First-principles data

crystal, symmetry, case, functional, remark, result, experiment
bcc Mg, -, -, r²SCAN, -, volume 23 Å³ per atom, Mg (P63/mmc): volume = 23.24 Å³/atom (diffraction)
BC8 Si, -, "under biaxial strain of +2% in the (001) plane, other dimensions fixed", PET-OMAD-S (machine-learned potential), without LO-TO splitting, highest zone-center phonon frequency 439 cm⁻¹, "unstrained Si (diamond cubic, Fd-3m): highest zone-centre phonon = 520 cm⁻¹ (single crystal, micro-Raman)"
tetragonal NbZr3O8, "P-4m2, No. 115", (001) plane strained biaxially by -2%, GGA-PBEsol, -, lattice constant a 3.501 Å; lattice constant c 10.34 Å; density 6.476 g/cm³; mean distance to the nearest neighbour 2.047 Å; shortest distance from O to its first shell of neighbours 2.023 Å; longest distance from O to its first shell of neighbours 2.620 Å, -
Ga4Al2N5Sb, P3m1, -, SevenNet-0 (machine-learned potential), -, elastic constant C44 13.07 GPa; Poisson's ratio (Hill average) 0.331, -